Computed values

Q: What does r²SCANh give for KMnO2 [C2/m]?
A: The largest atomic moment is 3.29 μB, the magnetisation is 0.00 T and the lead of parallel spins over the best other order is -50 meV per magnetic atom.

Task: estimate the r²SCAN+U result for triclinic Fe3GeO6 [P1].
Answer: largest atomic moment 3.90 μB, magnetisation 0.46 T and lead of parallel spins over the best other order -116 meV per magnetic atom

Q: What does DFT (r2SCAN) give for trigonal Ni9Sn [P-3m1] (remark: the magnetic order is undecided)?
A: The largest atomic moment is 0.85 μB, the magnetisation is 0.00 T, the size of the spin polarisation at Fermi level is 0.0 % and the lead of parallel spins over the best other order is -2 meV per magnetic atom.

Task: estimate the DFT (r2SCAN) result for tetragonal GdO4Yb4 [I4/m].
Answer: largest atomic moment 7.09 μB, magnetisation 0.00 T, size of the spin polarisation at Fermi level 0.0 % and lead of parallel spins over the best other order -47 meV per magnetic atom

Q: What does r²SCAN+U give for monoclinic As2F10Mn3Sr5 [Cm] (remark: the magnetic order is undecided)?
A: The largest atomic moment is 4.22 μB, the magnetisation is 0.17 T and the lead of parallel spins over the best other order is -256.1 meV per magnetic atom.

Q: What does r²SCAN+U give for rhombohedral Cr2Fe4O11Pb2 [R3]?
A: The largest atomic moment is 3.70 μB, the magnetisation is 0.00 T and the lead of parallel spins over the best other order is -222 meV per magnetic atom.

Q: What does r²SCAN+U give for orthorhombic AsCoO4 [Imma]?
A: The largest atomic moment is 2.98 μB, the magnetisation is 0.00 T and the lead of parallel spins over the best other order is -33 meV per magnetic atom.

Task: estimate the PBE+U result for rhombohedral nickel trifluoride [R-3].
Answer: largest atomic moment 1.72 μB, magnetisation 0.25 T and lead of parallel spins over the best other order 207 meV per magnetic atom

Task: estimate the r²SCAN+rVV10 result for orthorhombic CrFO [Pmmn].
Answer: largest atomic moment 2.43 μB, magnetisation 0.00 T and lead of parallel spins over the best other order -1.1 meV per magnetic atom

Task: estimate the r²SCAN+rVV10 result for tetragonal FeNiP [P4/nmm].
Answer: largest atomic moment 2.43 μB, magnetisation 0.00 T, size of the spin polarisation at Fermi level 0.0 % and lead of parallel spins over the best other order -145 meV per magnetic atom

Task: estimate the r²SCAN+rVV10 result for Cu3Ni2S12 [P2/m] (remark: the magnetic order is undecided).
Answer: largest atomic moment 0.89 μB, magnetisation 0.07 T, size of the spin polarisation at Fermi level 22 % and lead of parallel spins over the best other order 2 meV per magnetic atom

Task: estimate the r²SCAN+U result for monoclinic F6Fe2Na [Pc].
Answer: largest atomic moment 4.06 μB, magnetisation 0.10 T and lead of parallel spins over the best other order -69 meV per magnetic atom

Q: What does DFT (r2SCAN) give for GdIr4Si [Cmmm]?
A: The largest atomic moment is 7.02 μB, the magnetisation is 0.81 T, the size of the spin polarisation at Fermi level is 5 % and the lead of parallel spins over the best other order is 2 meV per magnetic atom.

Task: estimate the r²SCAN+U result for InVF3 [R-3].
Answer: largest atomic moment 2.26 μB, magnetisation 0.00 T and lead of parallel spins over the best other order -55 meV per magnetic atom

Q: What does r²SCAN+U give for tetragonal iron(II) oxide [I-4m2]?
A: The largest atomic moment is 3.27 μB, the magnetisation is 0.00 T and the lead of parallel spins over the best other order is -151.3 meV per magnetic atom.
When FeO (Fm-3m) is measured, the ordered moment is 4.03 μB (for Fe, for the composition Fe₀.₉₉O, at 8 K, by neutron diffraction, on a powder).

Q: What does DFT (r2SCAN) give for tetragonal H2MnNi3 [P4/mmm]?
A: The largest atomic moment is 3.33 μB, the magnetisation is 1.20 T, the size of the spin polarisation at Fermi level is 16 % and the lead of parallel spins over the best other order is 49 meV per magnetic atom.